[MS-PBEl] CsCuO in #63: cell volume per atom = 27.8 Å³ per atom [measured: volume = 25.60 Å³/atom (diffraction)]
[vdW-DF3-opt2] lanthanum diselenide in #71, under biaxial strain of +0.75% in the (010) plane: energy relative to the unstrained structure = 0.780 meV atom⁻¹, average in-plane stress (tensile positive) = 0.621 GPa
[GFN1-xTB (tight binding)] B1 titanium(IV) carbide, +1.5% strain along the [110] axis, no transverse cell relaxation (remark: without LO-TO splitting): highest optical phonon frequency at Γ = 378 cm^-1
[AK13] Na2Li2SrP2 in #166 (remark: doubtful): directional harmonic mean hole mass ⟨1/m_h*⟩⁻¹ = 0.766 mₑ
[PBEsol] ordered WSi0.5Ge0.5 in #65 (remark: without LO-TO splitting): highest optical phonon frequency at Γ = 391 cm^-1
[MACE-MPA-0 (machine-learned potential)] Hf2PtNiGe2 in #160, lattice fixed to that of Ti2PtNiGe2 (remark: without LO-TO splitting): highest optical phonon frequency at Γ = 276 cm^-1
[PBEsol] ordered In0.5Ga0.5AlO3 in #160: low-frequency dielectric constant = 13.9
[PET-OMat-S (machine-learned potential)] NiPt4Al5 in P4/mmm: compression modulus = 175 GPa